Computed values

Crystal, Space group, Functional, Remark, Highest optical phonon frequency at Γ [1/cm], measured
alpha-potassium bifluoride, "I4/mcm, no. 140", vdW-DF-cx, without LO-TO splitting, 1504, highest zone-centre phonon = 1450 cm⁻¹ (infrared absorption between 90 and 293 K)
CsCl-type thallium chloride, -, AM05, without LO-TO splitting, 28, zone-centre TO phonon = 63.7 cm⁻¹ (table mostly at 300 K)
orthorhombic PdSe2, Pbca, r2SCAN+D4, without LO-TO splitting, 268, "highest zone-centre phonon = 271.5 cm⁻¹ (orthorhombic puckered pentagonal layered, 300 K, Raman)"
perovskite YTiO3, Pnma, r2SCAN+U, without LO-TO splitting, 643, "highest zone-centre phonon = 650 cm⁻¹ (single crystal, 80 K, polarized Raman scattering)"
fluorite-type SrCl2, Fm-3m, r2SCAN-L, without LO-TO splitting, 183, -
rhombohedral manganese bismuth telluride, "R-3m, no. 166", DFT-PBE, without LO-TO splitting, 145, -
1T-zirconium diselenide, -, r2SCAN-L, without LO-TO splitting, 247, -
layered perovskite strontium orthotitanate, -, PBE0, without LO-TO splitting, 577, "highest zone-centre phonon = 578 cm⁻¹ (powder, Raman)"
zinc-blende GaN, F-43m, DFT (LDA), without LO-TO splitting, 553, highest zone-centre phonon = 552 cm⁻¹
orthorhombic molybdenum trioxide, -, revTPSS, it relaxed far from the starting structure; without LO-TO splitting, 1029, "highest zone-centre phonon = 996 cm⁻¹ (298 K, b_u Mo-O stretch, infrared)"
cubic magnesium silicide, "Fm-3m, no. 225", DFT-PBE, without LO-TO splitting, 272, "highest zone-centre phonon = 266.9 cm⁻¹ (300 K, infrared-active TO mode)"
xenotime yttrium phosphate, -, r2SCAN+rVV10, without LO-TO splitting, 1062, highest zone-centre phonon = 1058 cm⁻¹ (Raman)
orthorhombic yttrium barium copper oxide, -, PBE+D3, without LO-TO splitting, 576, -
rocksalt lead selenide, "Fm-3m, no. 225", SCAN, too near zero to be told from an imaginary frequency; without LO-TO splitting, 15, "zone-centre TO phonon = 44 cm⁻¹ (NaCl type, 77 K)"
cesium silver bismuth bromide double perovskite, -, PBE0, without LO-TO splitting, 173, "highest zone-centre phonon = 177.3 cm⁻¹ (single crystal, multi-wavelength Raman spectroscopy)"
Nb2CAs MAX phase, P63/mmc, vdW-DF3-opt2, without LO-TO splitting, 615, -
cubic thallium iodide, -, LAK, without LO-TO splitting, 22, "zone-centre TO phonon = 53 cm⁻¹ (CsCl type, infrared absorption)"
SbSeI, Pnma, SCAN, without LO-TO splitting, 214, "SbSeI (Pnma): highest zone-centre phonon = 207 cm⁻¹ (film, Raman)"
orthorhombic SnZrS3, "Pnma, no. 62", r2SCANh, without LO-TO splitting, 338, "highest zone-centre phonon = 331.5 cm⁻¹ (single crystal, 5 K, Raman)"
manganese titanate-I, -, revTPSS, without LO-TO splitting, 635, "highest zone-centre phonon = 684 cm⁻¹ (ilmenite, ceramic, 300 K, Raman spectroscopy)"
chalcostibite copper antimony disulfide, "Pnma, no. 62", AM05, without LO-TO splitting, 338, "CuSbS2 (orthorhombic chalcostibite, Pnma): highest zone-centre phonon = 332 cm⁻¹ (film, Raman spectroscopy)"
1T-tin disulfide, -, LAK, without LO-TO splitting, 338, "highest zone-centre phonon = 339 cm⁻¹ (single crystal, room-temperature far-infrared reflectivity)"
NaCl-type tin telluride, -, r2SCAN0, "negative for an imaginary frequency, so the structure is unstable in this method; without LO-TO splitting", -71, "zone-centre TO phonon = 3.2 meV (rock salt, 4 K)"
Nd2Zr2O7, Fd-3m, rev-vdW-DF2, without LO-TO splitting, 738, -